DFT results

According to r2SCAN+rVV10, AlAsSe3 (space group Cmc2_1, orthorhombic) has a formation energy of -0.52 eV/atom. At the r2SCAN meta-GGA level, Ir3Si2(10-12) (space group P-3m1, trigonal) shows a work function of 5.16 eV. At the r2SCAN+rVV10 level, Y2Ag3Cd3 (space group R3m) shows a net magnetic moment of 0.00 μB/atom. At the r2SCAN meta-GGA level, Ge2K2O6Zn(110) (space group C222_1, orthorhombic) shows an ionization energy of 5.35 eV. At the r2SCAN meta-GGA level, gamma-brass Au5Cd8 shows a formation energy of -0.16 eV/atom. According to HSE06 hybrid DFT, lithium orthogermanate (space group Cmcm, orthorhombic) has a volume of 9.5 Å³/atom. As measured, it has a volume of 9.60 Å³/atom (diffraction). At the r2SCAN meta-GGA level, RbHfF5 (space group Cmce) shows a formation energy of -3.86 eV/atom. At the HSE06 hybrid DFT level, AlH5Sr (space group Pnma, orthorhombic) shows a calculated least direct gap of 4.25 eV and a calculated band gap with spin-orbit coupling of 4.22 eV. At the a search for surface states (r2SCAN) level, ordered CuInSe0.5S1.5 (space group C2, monoclinic) (remark: may differ on a face or cut of like energy) shows a calculated reach of empty surface states into the gap of 0.00 eV, a calculated reach of filled surface states into the gap of 0.00 eV and a calculated part of the gap that surface states fill of 0.00 eV. At the r2SCAN meta-GGA level, antiperovskite BiNSr3 shows a volume of 28.5 Å³/atom. At the r2SCAN+U level, BaV10O15 (space group Cmce) shows a density of 5.24 g/cm³ and an energy above competing phases of -23 meV/atom. At the r2SCAN meta-GGA level, monoclinic silver(II) oxide shows a density of 7.60 g/cm³, an energy above competing phases of -34 meV/atom and a cohesive energy of 3.01 eV/atom. When it is measured, the density is 7.48 g/cm³. At the r2SCAN meta-GGA level, AlBSc3 (space group Pm-3m, cubic) shows a shear modulus of 59 GPa and a Young's modulus of 144 GPa. According to HSE06 hybrid DFT, Ba8C8F16MoO24Zn7 (space group Pm, monoclinic) has a calculated band gap of 2.12 eV. According to DD-RSH-CAM with spin-orbit coupling, AgAlMg2S4 (space group I-42m, tetragonal) has a calculated band gap of 4.43 eV. According to r2SCAN meta-GGA, As4Ga4HgSe (space group R3m, rhombohedral) has a formation energy of -0.41 eV/atom.